Computed values

## TiSnAs$_{2}$Te$_{2}$ (No. 44)
r2SCAN+rVV10 results
remark: doubtful: it includes the strain energy of another functional's geometry
E$_{form}$: -0.3 eV per atom

## HfTa$_{2}$Nb$_{2}$C$_{5}$ (No. 8), +1.6% biaxial strain in the (001) plane
DFT-PBEsol results
computed band-gap energy: 0.0 eV

## NaCuInS$_{3}$ (No. 44)
DFT-r2SCAN results
remark: doubtful: it includes the strain energy of another functional's geometry
E$_{form}$: -0.5 eV per atom

## SiGa (No. 216)
PET-OMAD-S (machine-learned potential) results
elastic modulus C$_{11}$: 59.91 GPa
elastic modulus C$_{12}$: 64.15 GPa
elastic modulus C$_{44}$: -21.73 GPa

## ordered CsSnCl$_{1.5}$Br$_{1.5}$ (No. 115)
PET-OMat-S (machine-learned potential) results
remark: without LO-TO splitting
highest optical phonon frequency at Γ: 183 cm⁻¹

## ScBN2 (P3m1)
DFT-PBEsol results
harmonic mean of the directional hole effective masses: 0.974 m_e

## Al$_{2}$NP (No. 187)
rev-vdW-DF2 results
E$_{form}$: -0.1 eV per atom

## CdSnCl$_{6}$, 2D sheet
DFT-PBE results
computed band-gap energy: 3.0 eV

## ZrSnSe$_{3}$Te, 2D sheet
DFT (LDA) results
remark: without LO-TO splitting
highest optical phonon frequency at Γ: 253 cm⁻¹

## R8 Ge (R-3), at 2.5 GPa
Tersoff (force field) results
remark: doubtful: it relaxed to a cell whose proportions differ from the given one's by over 8%
V/N: 20 Å3/atom
observed: Ge (Fd-3m) at ambient pressure: volume = 22.63 Å³/atom (298 K, diffraction)

## Na$_{5}$LiS$_{6}$ (No. 38), +0.8% biaxial strain in the (010) plane
WC results
harmonic mean of the directional hole effective masses: 0.958 m_e
energy difference ΔE with respect to the unstrained lattice: 0.551 meV atom⁻¹
⟨σ$_{∥}$⟩ (tension positive): 0.508 GPa

## ordered Sn$_{0.5}$Ge$_{0.5}$Bi$_{2}$S$_{4}$ (No. 12)
DFT (LDA) results
bulk modulus B$_{0}$: 49 GPa

## Mg$_{6}$SiO$_{8}$ (No. 186)
DFT-HSE06 results
computed band-gap energy: 1.9 eV

## cadmoselite (cadmium selenide), -1% uniaxial strain along [0001]
PET-OMat-S+D3(BJ) (machine-learned potential) results
remark: without LO-TO splitting
highest optical phonon frequency at Γ: 188 cm⁻¹

## MnFe2Pt2Ni7 (Pmmm)
DFT-PBEsol results
magnetic moment per atom: 1.2 μB per atom

## gray selenium
PBE+D3 results
V/N: 26 Å3/atom
observed: volume = 26.10 Å³/atom (diffraction)